LaY3In2, slab model of the (110) surface, approximately 9 Å in thickness, {10-10}-oriented in the parent hexagonal frame, lead in place of the outermost indium; DFT-LDA; WF: 3.74 eV
Ca2PF in Pmmn, (100) surface plane, 9.6 Å slab; TPSS; WF: 3.21 eV
Sr3Ca4Zn in P4/mmm, (110) surface, 13.7 Å film; DFT (PBEsol); WF: 2.68 eV
Ca5Au4Ge in P4/mmm, (110) surface, 7.5 Å film; DFT (r2SCAN); WF: 2.90 eV
TiVO4 in Pmma, (110) surface plane, 7.9 Å slab; vdW-DF2; WF: 5.19 eV
titanium(IV) telluride in P6_3mc, nanosheet, 1-layer; rVV10; WF: 4.98 eV; vs measured: TiTe2 (1T-CdI2 type, P-3m1): work function = 5.5 eV ((001) face, very-low-energy electron diffraction)
Y4Zn3Al in R-3m, (10-10) surface plane, 4.3 Å slab; DFT-LDA; WF: 2.67 eV
MgGa3 in Pm-3m, (111) surface plane, 11.9 Å slab; DFT (PBEsol) (remark: doubtful); WF: 3.92 eV
Ca2Au6Sb in P-3m1, (10-10) surface, 11.0 Å film; hybrid DFT (HSE06); WF: 3.76 eV
Sc3SiTe2 in C2/m, (010) surface, 18.0 Å film; HSE12; WF: 3.61 eV
Pd3In in Pm-3m, (311) surface, 3.6 Å film; HISS; WF: 4.52 eV
Ti4W in P2_1/m, (001) surface plane, 13.8 Å slab; DFT (PBEsol); WF: 3.45 eV
CaPtGe in P21/c, (001) surface, 7.0 Å film; r2SCAN+SOC; WF: 3.85 eV
Sc2BiO2 in I4/mmm, (101) surface plane, 7.0 Å slab; hybrid DFT (HSE06) (remark: doubtful: the k-mesh, or the interpolation on it, may be too coarse); WF: 2.98 eV
MoZn3 in Pm-3m, (111) surface, 8.8 Å film; hybrid DFT (HSE06); WF: 4.48 eV
LaPdZnGe2 in I-4m2, (100) surface plane, 4.2 Å slab; DFT (PBEsol) (remark: doubtful); WF: 4.13 eV
ZrAgAl in Cmcm, (010) surface, 8.0 Å film; DFT-LDA; WF: 4.45 eV
Hf2Ni3CuAl2 in P3m1, (11-20) surface plane, 8.2 Å slab; HSE12s; WF: 4.26 eV
Sr2CaAg6, slab model of the (10-10) surface, approximately 7 Å in thickness, {11-20}-oriented in the parent hexagonal frame, cadmium in place of the outermost silver; DFT (r2SCAN); WF: 3.47 eV
Hf4AlP in I422, (100) surface plane, 6.5 Å slab; DFT (PBEsol); WF: 3.26 eV
Sc4TiIn5 in P4/mmm, (110) surface plane, 4.4 Å slab; DFT (r2SCAN); WF: 3.71 eV
Y5Te, (110) film, about 13 Å thick; hybrid DFT (HSE06); WF: 2.82 eV
Co2Ni7 in P-31m, (11-20) surface, 8.5 Å film; DFT (PBEsol); WF: 4.90 eV
Ti2Pd2GaBi in I-42d, (110) surface plane, 6.5 Å slab; HSE03 (remark: doubtful: the run may have ended in a false, metastable or unconverged electronic or spin state); WF: 4.08 eV
PtNb2Se6 in C2/m, sheet, 1 layer; HSE06+D3(BJ) (remark: doubtful); WF: 5.25 eV
Rb2CoF4 in I4/mmm, (001) surface plane, 13.7 Å slab; BLYP; WF: 2.09 eV
CrIrNi in P2_1/m, (010) surface plane, 8.3 Å slab; hybrid DFT (HSE06); WF: 5.13 eV
NbFe2Te3 in P2_1/m, nanosheet, 2-layer slab; hybrid DFT (HSE06); WF: 4.53 eV
Ni2CuAl4 in R3m, (11-20) surface plane, 5.5 Å slab; r2SCAN+rVV10; WF: 4.47 eV
Ca2YAg in P4mm, (110) surface, 5.2 Å film; DFT (r2SCAN); WF: 2.84 eV
YbZnPb, slab model of the (10-10) surface, thickness ~8 Å, Li replacing the outermost Zn atoms; hybrid DFT (HSE06); WF: 3.71 eV
Y5ZrSb6 in C2/m, (010) surface, 19.3 Å film; r2SCAN+SOC; WF: 3.55 eV